Computed values

When MoVSe<sub>3</sub>Te (space group Imm2, orthorhombic) is calculated with rev-vdW-DF2, the magnetic moment is 0.13 μ_B/atom.

When Pd<sub>2</sub>Nb (space group Immm, orthorhombic) is calculated with HSE, the density of states within about 0.2 eV of the Fermi energy is 0.481 states/eV per atom and the Fermi-surface average of v<sub>F</sub> is 6.862 10⁵ m/s.

When the (0 1 0) CuNiPdLa<sub>2</sub> surface (space group P2<sub>1</sub>/m, monoclinic) (4.1 Å thick film) is calculated with HSEsol, the work function φ is 2.59 eV.

We ran SevenNet-0 (machine-learned potential) on the (11-20) InAg<sub>2</sub>ScO<sub>4</sub> surface (space group P-3m1, trigonal) (8.1 Å thick film) and found that its surface energy is 0.85 J/m².

We ran GGA-PBEsol on a neutral Te vacancy (site 2 of 2) in a sheet of Mo2SSeTe2 (36-atom cell, from the pure elements) and found that its E<sub>f</sub> is 2.19 eV.

We ran LDA on the (001) surface of La3PSe2 (space group Immm) (12.8 Å film) and found that its work function φ is 2.84 eV.

We ran HISS on the Hg<sub>In</sub> defect (site 2 of 2) in In<sub>2</sub>ScNaCl<sub>6</sub> (space group R3, rhombohedral) (1-in-8 replacement) and found that its theoretical widest DOS gap near the Fermi level E<sub>F</sub> is 2.230 eV, its theoretical electronic gap between occupied and empty levels is 1.677 eV, its total magnetization of the cell is 1 μ_B and its largest on-site spin moment is 0.535 μ_B.

When the (100) surface of Sc2S2Se (space group Immm) (3.7 Å film) is calculated with r²SCAN, the electron affinity is 4.17 eV.

When the C<sub>i</sub><sup>0</sup> defect in CuIr<sub>3</sub> (space group C2/m, monoclinic) (calculated in a cell of 36 atoms) is calculated with BEEF-vdW, the density of states within about 0.4 eV of the Fermi energy is 0.876 states/eV per atom.

When MoTaHf<sub>2</sub>Si<sub>2</sub> (space group Pmc2<sub>1</sub>, orthorhombic) is calculated with SevenNet-l3i5 (machine-learned potential) (remark: without LO-TO splitting), the maximum zone-center phonon frequency (no LO-TO splitting) is 378 1/cm.

When the (1 1 0) SnInZn surface (space group F-43m, cubic) (9.3 Å thick film) is calculated with MACE-MPA-0 (machine-learned potential), the surface energy is 0.37 J/m².

When the Au<sub>Pb</sub> defect in pyrite-type lead dioxide (space group Pa-3, cubic) (1-in-8 replacement) is calculated with r²SCAN, the a-axis length is 5.346 Å, the average distance from the impurity site to the 6 nearest atoms is 2.041 Å and the volumetric strain based on volume per atom is -1.157 %.

When strontium pyrophosphate (space group C2/m, monoclinic) is calculated with r²SCAN, the V/N is 14.7 Å³/atom. Experimentally, Sr2P2O7 (Pna21) has a volume of 14.42 Å³/atom (diffraction).

We ran PBEsol+DMFT on Cu3NiTe4 (space group P-43m) and found that its largest persistent d-electron local moment in the paramagnet is 0.165 μ_B and its max. d-shell μ<sub>inst</sub> is 1.029 μ_B.

We ran MACE-MPA-0 (machine-learned potential) on the Pb<sub>Al</sub> defect (next to 3 C) in Al<sub>6</sub>C<sub>3</sub>N<sub>2</sub> (space group R-3m, rhombohedral) (1-in-18 replacement) and found that its substitution energy is 4.87 eV.

When BiSrAs (space group Cmcm, orthorhombic) is calculated with HSE (remark: doubtful: it includes the strain energy of another functional's geometry), the heat of formation is -0.74 eV atom⁻¹.

We ran GGA-PBEsol on the S<sub>Cl</sub> defect in OsCs<sub>2</sub>O<sub>2</sub>Cl<sub>4</sub> (space group I4/mmm, tetragonal) (25% S doping) and found that its total magnetization of the cell is 1 μ_B and its largest on-site spin moment is 0.354 μ_B.

We ran MS0 on YBiO3 (space group R-3) and found that its theoretical energy band gap is 2.88 eV. In experiments on YBiO3 (defective fluorite-type cubic, Fm-3m), the smallest direct gap is 3.6 eV (film, spectroscopic ellipsometry and optical transmission).

When the (1 0 0) Mo<sub>4</sub>V<sub>3</sub> surface (space group I4/mmm, tetragonal) (7.6 Å thick film) is calculated with BEEF-vdW, the density of states within about 0.2 eV of the Fermi energy is 1.005 states/eV per atom.

When a neutral In vacancy (site 5 of 7) in In7GaAsSb7 (space group P1) (48-atom cell) is calculated with GGA-PBEsol (remark: doubtful: the moment doesn't fit the electron count, so bands are partly filled on this k-mesh), the total magnetization of the cell is 0.536 μ_B and the largest on-site spin moment is 0.057 μ_B.

When Tl<sub>2</sub>CuAgCl<sub>6</sub> (space group I4/mmm, tetragonal) is calculated with r²SCAN+SOC, the density of states within about 0.4 eV of the Fermi energy is 0.216 states/eV per atom.

We ran GGA-PBEsol on ScCd<sub>2</sub>LiTe<sub>4</sub> (space group Fmm2, orthorhombic) and found that its c lattice constant is 12.75 Å, its density is 4.900 g/cm³, its average nearest-neighbor distance ⟨d<sub>NN</sub>⟩ is 2.763 Å and its average distance d<sub>avg</sub> from Cd to the 4 nearest atoms is 2.819 Å.

We ran HSEsol on the V<sub>Ti</sub><sup>0</sup> defect (site 4 of 4) in Ti<sub>6</sub>NbZrSi<sub>8</sub> (space group P2/m, monoclinic) (calculated in a cell of 32 atoms) and found that its density of states within about 0.4 eV of the Fermi energy is 0.421 states/eV per atom.

When Pb substituting for Cu in CuO (space group P42/mmc) (25% Pb) is calculated with r²SCAN, the density of states within about 0.4 eV of the Fermi energy is 0.409 states/eV per atom.